Computed values

NaVPO5 (C2/c), collinear AFM, moments changing sign from one (001) plane to the next
functional: AM05
V/N: 10.9 Å³ per atom
lab value: NaVPO5 (P21/c): volume = 11.10 Å³/atom (293 K, diffraction)

Mg4STe3 (P-4m2), -0.75% biaxial strain in the (001) plane
functional: PBEsol
strain energy: 0.395 meV per atom
average in-plane stress (tensile positive): -0.251 GPa